formula & symmetry & system & theory & remark & result & experiment \\
\hline
sodium silver aluminum bromide NaAg₂AlBr₆ & No. 225 & - & HSE06 & - & mean electron mass 0.35 electron masses & - \\
Ca-Ga-Sn compound CaGaSn & No. 194 & - & optB88-vdW & - & density of states within about 0.4 eV of the Fermi level 0.180 states/eV per atom & - \\
Cu-Co-Ni compound Cu₆CoNi & No. 187 & - & MACE-MPA-0 (machine-learned potential) & - & energy of formation 0.05 eV per atom & - \\
YPd2Bi & P4/mmm & P4/mmm order with 67% unlike pairs & TPSS & doubtful: it includes the strain energy of another functional's geometry & energy relative to the Fm-3m order 95.25 meV/atom & - \\
sodium aluminum silicide NaAlSi & No. 129 & under biaxial strain of +2% in the (001) plane, other dimensions fixed & PBEsol & - & density of states within about 0.2 eV of the Fermi level 0.142 states/eV per atom; energy relative to the unstrained cell 5.092 meV/atom; mean in-plane stress, positive in tension 2.189 GPa & - \\
Ni3Tl2Se2 & R-3m & - & r2SCAN & - & density of states within about 0.2 eV of the Fermi level 0.704 states/eV per atom & - \\
Li₂RaGeSe₄ & No. 121 & -2.4% axial strain in the [100] direction & HSE06 & - & theoretical smallest direct gap 2.461 eV; hole mass (harmonic mean over directions) 0.841 m_e; energy relative to the unstrained cell 2.019 meV/atom; uniaxial stress, positive in tension -1.006 GPa & - \\
tungsten oxide WO₃ & No. 221 & - & LDA & - & volume 13.6 Å³ per atom & WO3 (P21/c): volume 13.24 Å³/atom (diffraction) \\
CaSbAsO₆ & No. 162 & fixed SrSbAsO₆ cell & mBJ & - & mean electron mass 0.73 electron masses & - \\
Pu₂O₂S & No. 164 & +1.6% axial strain in the [0001] direction & PBEsol & without LO-TO splitting & top optical phonon 396 cm⁻¹ & - \\
niobium tin platinum selenide NbSnPtSe₆ & No. 146 & fixed NbSnPtS₆ cell & rVV10 & - & density of states within about 0.2 eV of the Fermi level 0.502 states/eV per atom & - \\
TlSe-type InGaTe₂ & - & - & HSE12 & - & theoretical band gap 0.35 eV & - \\
In2Al3AsSb4 & R3m & - & HISS & - & volume 29.8 Å³ per atom & - \\
Sc-Ir-Co-Sn compound ScIrCoSn & No. 216 & - & WC & doubtful: it includes the strain energy of another functional's geometry & energy of formation -0.54 eV per atom & - \\
magnesium mercury zinc sulfide MgHg₄Zn₃S₈ & No. 156 & - & GAM & doubtful: it includes the strain energy of another functional's geometry & energy of formation -0.32 eV per atom & - \\
full-Heusler MnCo₂Sn & - & - & r2SCAN & - & lattice constant a 5.957 Å; density 9.161 g/cm³; mean distance to the nearest neighbour 2.579 Å & a = 6 Å (L2_1 Heusler, bulk) \\